DFT-HSE06 gives the ThOS(100) surface [P4/nmm, no. 129] (5.9 Å slab) a theoretical minimum direct band gap of 3.506 eV. In experiments on ThOS (P4/nmm), the optical gap is 2.22 eV (at an unstated temperature, by optical absorption, on a single crystal). DFT (LDA) predicts that the (110) surface of MnCrGa2 [Fm-3m] (6.2 Å film) has a near-Fermi-level density of states (DOS, window half-width ≈ 0.2 eV) of 0.872 states/eV per atom, a spin polarization ratio near the Fermi energy of -9.63 % and a largest local magnetic moment (spin contribution) of 2.508 Bohr magnetons. MACE-MPA-0 (machine-learned potential) predicts that GeHf2O6 [C222] has a maximum phonon frequency at Γ (simulation cell) of 893.9 cm⁻¹. HSE06@PBE predicts that lithium tin chloride (LiSnCl₃) [R3c, no. 161] has a theoretical maximum gap around the Fermi energy of 4.397 eV and a theoretical gap between the highest occupied and lowest unoccupied levels of 4.397 eV. DFT-PBEsol predicts that an atomically thin sheet of ordered BiSbSe₁.₅Te₁.₅ (remark: doubtful) has an ionization potential of 5.6 eV. DFT-PBEsol predicts that a substitutional Ag impurity at the Cd site (Ag_Cd) (site 2 of 3) in magnesium zinc cadmium oxide (Mg₂ZnCd₃O₆) [Cm, no. 8] (1 in every 6 substituted) has a net spin magnetisation per cell of 1 Bohr magnetons and a largest local magnetic moment (spin contribution) of 0.248 Bohr magnetons. DFT (LDA) gives an atomically thin sheet of 3R-MoS₂ (2-layer) (remark: doubtful) an electron affinity of 4.2 eV. In experiments on MoS2 (P63/mmc), the electron affinity is 4 eV. DFT-PBEsol gives InAl2As2P [P3m1] a mixing enthalpy with respect to P3m1 InAl₂As₃ and P3m1 InAl₂P₃ of 9.566 meV/atom. DFT-PBEsol predicts that a (100)-oriented surface of yttrium nickel silicide (YNi₂Si₂) [I4/mmm, no. 139] (5.9 Å slab) has a work function φ of 4.2 eV. DFT-r2SCAN predicts that a substitutional Ca impurity at the Sr site (Ca_Sr) in strontium titanium iron oxide (Sr₂TiFeO₆) [Fm3̄m, no. 225] (1 in every 8 substituted) has a near-Fermi-level density of states (DOS, window half-width ≈ 0.4 eV) of 0.160 states/eV per atom, a spin polarization ratio near the Fermi energy of 88.33 %, a net spin magnetisation per cell of 16 Bohr magnetons and a largest local magnetic moment (spin contribution) of 3.248 Bohr magnetons. DFT-r2SCAN predicts that an atomically thin sheet of ordered In₀.₂₅Ga₀.₇₅Se (remark: doubtful) has an ionization potential of 6.0 eV. PET-OMat-S (machine-learned potential) gives a neutral missing As atom (v_As) (site 3 of 7) in gallium aluminum arsenide (GaAl₆As₇) [Cm, no. 8] (42-atom simulation cell, with respect to the elemental phases) a defect formation energy of 3.1 eV. DFT-PBEsol gives a (112̄0)-oriented surface of gold indium telluride (AuInTe₂) [P3m1, no. 156] (9.1 Å slab) an ionization potential of 5.1 eV. DFT (LDA) gives a (112̄0)-oriented surface of CaMg₂Bi₂ intermetallic [P3̄m1, no. 164] (4.8 Å slab) an ionization potential of 4.8 eV. DFT-PBEsol predicts that the (010) surface of ZnWO4 [P2/c] (17.5 Å film) has an ionization potential of 7.2 eV. HSE06@PBE predicts that the ZrGeO₄(001) surface [I4₁/a, no. 88] (5.3 Å slab) has an electron affinity of 3.1 eV.